## ordered Ta₀.₅Nb₀.₅Co₂ (F4̄3m), neutral Co on the Nb site, 24-atom cell, μi = μi(pure element)
MS2 results
remark: doubtful: it includes the strain energy of another functional's geometry
energy of formation: -0.4 eV

## (1 0 0)-oriented C54-TiSi₂ surface, 4.8 Å thick layer
PBE results
WF: 3.9 eV
measured: TiSi2 (Fddd): work function = 4.1 eV

## antifluorite K₂O, neutral missing K atom, simulation box of 48 atoms
PBEsol results
M_tot per cell: 1 μ_B
maximum site-projected spin moment: 0.088 μ_B

## LiFe₂ZnAs₂ (Pmma)
PET-OMat-S (machine-learned potential) results
remark: without LO-TO splitting
maximum zone-center phonon frequency (no LO-TO splitting): 383 cm^-1

## ordered In₀.₅Al₀.₅N (I4̄2d)
MACE-MPA-0 (machine-learned potential) results
E_f: -0.7 eV atom⁻¹

## HfZrSi₂O₈ (I4̄), In substitutional on Si (site 1 of 2), sublattice concentration 1/4
LAK results
remark: doubtful: it includes the strain energy of another functional's geometry
substitution energy: 6.1 eV

## (1 0 0)-oriented Mg₃H₂Cl₄ surface (I4/mmm), 7.3 Å thick layer
revPBE+D3(BJ) results
remark: doubtful: it includes the strain energy of another functional's geometry
E_surf: 0.4 J m-2

## MgCdGa₄O₈ (R3m)
MACE-MPA-0 (machine-learned potential) results
c44: 48.84 GPa
maximum zone-centre phonon frequency ω_max of the modelled cell: 724.7 cm^-1
ν (Hill average): 0.339
longitudinal sound speed in the polycrystalline material: 6.354 km/s
transverse acoustic velocity vT in polycrystalline form: 3.134 km/s
θD^el: 466.5 K

## CdP₂SnS₆ (R3̄)
PBE+D2 results
remark: doubtful: it includes the strain energy of another functional's geometry
E_f: -0.4 eV atom⁻¹

## TaNO (C2/m), (100) surface, 12.4 Å film
rSCAN results
ionization energy: 7.2 eV

## PbGe₃ (Cmcm)
HSEsol results
theoretical band gap: 0.0 eV

## hcp Co (P6₃/mmc)
PBEsol results
mean atomic volume: 10 Å³/atom
measured: volume = 11.08 Å³/atom (diffraction)

## (0 1 0)-oriented WTa₃O₈ surface (Cmmm), 10.6 Å thick layer
PBE results
E_surf: 1.3 J m-2

## HfTi3Si8 (C222), As substituting for Si (next to 5 Si and 5 Ti), 1 in 24
PBEsol results
substitution energy: 0.0 eV

## (0 1 0)-oriented YScInN₃ surface (Imm2), 7.1 Å thick layer
PBE results
E_surf: 0.9 J m-2

## Ta₃VO₁₀ (Amm2), Hf substitutional on Ta (site 3 of 3), sublattice concentration 1/9
r2SCAN results
lattice parameter a: 7.039 Å
cell length b: 7.100 Å
lattice parameter c: 9.310 Å
mean dopant-site bond length (CN = 5): 2.010 Å
relative change in mean atomic volume: 2.316 %